Simulation summary

PBE predicts that CsYHf2O6 in P4/mmm, No. 123 has a formation energy of -3.12 eV/atom.
r2SCAN predicts that Mg4SnSiO8 in F-43m has a formation energy of -2.77 eV/atom.
PBEsol predicts that Mo6MnSe8 in R-3, No. 148 has a formation energy of -0.49 eV/atom.
SevenNet-l3i5+D3(BJ) (machine-learned potential) gives Mg4Al6O12S in I-43m, No. 217 a formation energy of -2.85 eV/atom.
PBEsol gives LuSi2TaO8 in I-4m2, No. 119 (remark: doubtful: it includes the strain energy of another functional's geometry) a formation energy of -3.06 eV/atom.
PET-OMat-S (machine-learned potential) predicts that NbTe2 in R3m (remark: doubtful: it includes the strain energy of another functional's geometry) has a formation energy of -0.44 eV/atom.
LDA gives Ge2V2Te5 in P-3m1, No. 164 (remark: doubtful: it includes the strain energy of another functional's geometry) a formation energy of 0.02 eV/atom.
PBE gives AgCu3O2 in R-3m, No. 166 a formation energy of -0.30 eV/atom.
PBEsol predicts that Cu3Au-type Au3Li has a formation energy of -0.37 eV/atom.
LDA gives Ca2TiRuO6 in Pmm2, No. 25 a formation energy of -2.93 eV/atom.
PBE gives defect stannite ZnIn2Se4 (remark: doubtful: it includes the strain energy of another functional's geometry) a formation energy of -0.59 eV/atom.
PBEsol predicts that HfTaNbC3 in I4mm, No. 107 has a formation energy of -0.79 eV/atom.
LDA gives MoCoAl2 in P4/mmm, No. 123 a formation energy of -0.38 eV/atom.
PET-OMat-S (machine-learned potential) gives C5HfN8 in I-4 a formation energy of 0.23 eV/atom.
SevenNet-l3i5+D3(BJ) (machine-learned potential) gives BaCaOS in R3m, No. 160 a formation energy of -2.41 eV/atom.
LDA gives B2NSb in P-6m2, No. 187 a formation energy of 1.51 eV/atom.
PET-OMAD-S (machine-learned potential) gives ordered Ta0.75Nb0.25W0.25Mo0.75 in Cmm2, No. 35 a formation energy of -0.07 eV/atom.
PBE gives TiTaO4 in I-4m2, No. 119 a formation energy of -2.86 eV/atom.
RPBE gives WC-type HfN a formation energy of -1.36 eV/atom. In the lab, HfN (Fm-3m) shows a formation enthalpy of -369.3 kJ/mol (298 K).
PBE+U gives Eu8CoAl3 in P6_3mc, No. 186 a formation energy of -0.02 eV/atom.
LDA predicts that Ba2ZrPbO6 in P4/mmm, No. 123 has a formation energy of -2.87 eV/atom.
PBEsol gives CuHV2O6 in R3, No. 146 a formation energy of -1.74 eV/atom.
LDA gives AgSnAs in P4_2/mmc, No. 131 (remark: doubtful: it includes the strain energy of another functional's geometry) a formation energy of 0.31 eV/atom.
PBE predicts that Ba2SiNbS6 in P-3m1, No. 164 (remark: doubtful: it includes the strain energy of another functional's geometry) has a formation energy of -1.30 eV/atom.
SevenNet-0 (machine-learned potential) predicts that CaYPS in P4/mmm has a formation energy of -1.81 eV/atom.
PBE predicts that InGaAsBi in R3m, No. 160 has a formation energy of -0.11 eV/atom.
MACE-MPA-0 (machine-learned potential) gives Zr2Rh4AlSb in R-3m, No. 166 a formation energy of -0.82 eV/atom.
r2SCAN gives IrRhAl2 in P4/mmm, No. 123 a formation energy of -1.12 eV/atom.
r2SCAN predicts that ordered Sr0.5Ca0.5SnO3 in Pmma, No. 51 (Pmma order with 33% unlike pairs) has a formation energy of -2.50 eV/atom.
PBEsol predicts that ScP in P6_3/mmc, No. 194 has a formation energy of -1.27 eV/atom. Experiment gives ScP (Fm-3m) a formation enthalpy of -343 kJ/mol (298 K, Knudsen effusion at 1767-2209 K).
PET-OMat-S (machine-learned potential) predicts that ordered InSb0.5As0.5 in Ima2, No. 46 has a formation energy of -0.16 eV/atom.
PBE predicts that PrCo4B in P6/mmm has a formation energy of -0.19 eV/atom.